DFT results

Sc3WRu4 [P4/mmm] by optB86b-vdW → mean atomic volume 15.8 A^3/atom
PtHgF6 [R-3] by DFT (r2SCAN) → mean atomic volume 14.1 A^3/atom
trigonal Y2O2S by DFT (PBEsol) → mean atomic volume 16.0 A^3/atom
gray antimony (Sb) by HSEsol → mean atomic volume 29.6 A^3/atom [experiment: volume = 29.96 Å³/atom (4 K, diffraction)]
delafossite CuInO2 by AM05 → mean atomic volume 13.7 A^3/atom [experiment: volume = 13.60 Å³/atom (diffraction)]
ordered Hf3Te0.5Se1.5 [Amm2], biaxially strained by +0.5% in the (001) plane by r2SCAN+D3(BJ) → mean atomic volume 22.2 A^3/atom
HBiS2 [C2/m] by rVV10 → mean atomic volume 23.9 A^3/atom
CdAg [I4_1/amd] by r2SCAN+SOC → mean atomic volume 18.7 A^3/atom [experiment: CdAg (Pm-3m): volume = 18.46 Å³/atom (diffraction)]
ordered Mg0.5Cd0.5Se [Pmc2_1] by PET-OMAD-S+D3(BJ) (machine-learned potential) → mean atomic volume 26.3 A^3/atom
BaHfBi2 [R-3m], biaxially strained by +1% in the (0001) plane by DFT (r2SCAN) → mean atomic volume 34.6 A^3/atom
fluorite CaF2, uniaxially strained by -2.25% along [111] by DFT (PBEsol) → mean atomic volume 13.2 A^3/atom [experiment: unstrained CaF2 (Fm-3m): volume = 13.59 Å³/atom (diffraction)]
antifluorite Na2S [Fm-3m] by DFT (PBEsol) → mean atomic volume 23.0 A^3/atom [experiment: volume = 23.39 Å³/atom (diffraction)]
CdSb2PbO6 [R3] by BLYP → mean atomic volume 18.3 A^3/atom
vacancy-ordered double perovskite Rb2PtCl6 by rev-vdW-DF2 → mean atomic volume 26.5 A^3/atom [experiment: volume = 26.81 Å³/atom (diffraction)]
Ru2IrSi3 [P4/mmm] by DFT (LDA) → mean atomic volume 12.5 A^3/atom
Ba2BiI [R-3m] by DFT (PBEsol) → mean atomic volume 44.7 A^3/atom